r2SCAN meta-GGA predicts that SnGe2SiO8 (Pmmm) has a V/N of 9.7 Å³ per atom.

r2SCAN+rVV10 gives In2PAs (P3m1) a V/N of 26.8 Å³ per atom.

HSEsol predicts that an atomically thin sheet of Mn2SeTe has a net spin moment of 1.38 μB per atom.

CHGNet 0.3.0 (machine-learned potential) predicts that the potassium tin fluoride K2SnF6 (P-3m1) has a Hill-averaged shear modulus G_H of 5.74 GPa, a Hill Young's modulus E_H of 15.71 GPa, a single-crystal elastic constant C11 of 35.92 GPa, a single-crystal elastic constant C12 of 14.91 GPa, a single-crystal elastic constant C13 of 12.30 GPa and a single-crystal elastic constant C33 of 28.89 GPa.

PBEsol+D3(BJ) predicts that LuAl3O6 (R3) has a Hill-averaged shear modulus G_H of 112.8 GPa, a Hill Young's modulus E_H of 285.3 GPa, a single-crystal elastic constant C11 of 394.5 GPa, a single-crystal elastic constant C12 of 163.9 GPa and a single-crystal elastic constant C13 of 104.6 GPa.

WC predicts that Nb2CuAl intermetallic (Pmmm) (-1% biaxial strain in the (001) plane) has a V/N of 15.4 Å³ per atom.

PET-OMat-S (machine-learned potential) gives the nickel chromium oxide NiCr2O4 (Imma) (remark: doubtful) a V/N of 10.9 Å³ per atom. When NiCr2O4 (I41/amd) is measured, the volume is 10.07 Å³/atom (diffraction).

HSE06 hybrid DFT predicts that the barium oxide BaO (P4/nmm) has a calculated electronic band gap of 4.86 eV. Experiment gives BaO (Fm-3m) a band gap of 4.2 eV (single crystal).